First-principles data

Y2MnS4 (Fd-3m), uniaxial [001] strain of +2%
functional: rSCAN
magnetic moment per atom: 0.7 μB/atom

RhCo3Ni2Ga6 (I4/mmm), +1.5% biaxial strain in the (110) plane
functional: r2SCAN
strain along the (110) plane normal: -1.805 %

YbNi2Ge2 (I4/mmm), ε = +3% along [001], all other strain components zero
functional: r²SCAN+rVV10
remark: 4f levels left out
theoretical energy band gap: 0.0 eV
experiment: unstrained YbNi2Ge2 (I4/mmm): band gap = 0 eV (a metal, no gap)

ZrMoSi (Pnma), (100) biaxial strain, ε = +2%
functional: PET-OMat-S (machine-learned potential)
ΔE vs. the undeformed cell: 12.59 meV per atom
mean in-plane stress (negative in compression): 5.607 GPa

V3PtN (Pm-3m)
functional: MACE-MPA-0 (machine-learned potential)
polycrystalline shear modulus in the Voigt-Reuss-Hill approximation: 102.2 GPa
Hill-averaged Young's modulus: 269.2 GPa
single-crystal elastic constant C11: 406.6 GPa
single-crystal elastic constant C12: 165.0 GPa
single-crystal elastic constant C44: 91.33 GPa
ν_VRH: 0.317

β-cristobalite SiO2 (I-42d), [100], [001] shear strain component = +2.25%
functional: non-SCC DFTB (tight binding)
ΔE vs. the undeformed cell: 0.568 meV per atom
shear stress τ: 0.584 GPa

C3H6Cl6Si3 (P-1), at a pressure of 2 GPa
functional: HSE06+D3(BJ)
cell volume per atom: 15 Å3/atom
experiment: C3H6Cl6Si3 (P-1) at ambient pressure: volume = 17.37 Å³/atom (293 K, diffraction)

HfTe2 (P63mc)
functional: r²SCAN+D3(BJ)
single-crystal elastic constant C33: 34.26 GPa
single-crystal elastic constant C44: 8.45 GPa
ν_VRH: 0.232

PbCaZnS3 (Cmcm)
functional: r2SCAN
density: 4.825 g/cm³
average nearest-neighbor distance: 2.529 angstrom
cell parameter a: 3.939 angstrom
unit-cell edge length b: 13.26 angstrom
lattice parameter c: 10.77 angstrom
mean bond length between the Pb site and its 6 nearest neighbours: 3.046 angstrom

L12 Pt3In (Pm-3m), uniaxial [110] strain of +1.6%
functional: HSE06
N(E) within ~0.2 eV of E_F: 0.528 states/eV per atom
average electron speed at the Fermi level: 5.608 10⁵ m/s

LaIn2 (Cmmm)
functional: SevenNet-l3i5 (machine-learned potential)
cell volume per atom: 28 Å3/atom

ordered Hf0.8Ti0.2C (R-3m)
functional: vdW-DF3-opt1
N(E) within ~0.2 eV of E_F: 0.150 states/eV per atom

Cu2GeS3 (Imm2), (001) biaxial strain, ε = +1.5%
functional: PBEsol
cell volume per atom: 18 Å3/atom

cubic perovskite CdTiO3 (Pm-3m)
functional: MACE-MPA-0 (machine-learned potential)
formation energy: -2.2 eV atom⁻¹
experiment: CdTiO3 (phase not stated): formation enthalpy = -1231.8 kJ/mol (298 K)

Co5Ni (Cmmm), uniaxial [100] strain of +1.6%
functional: r²SCAN+rVV10
magnetic moment per atom: 1.7 μB/atom

ZrTi2SnSe8 (P2)
functional: r²SCAN+D3(BJ)
formation energy: -1.1 eV atom⁻¹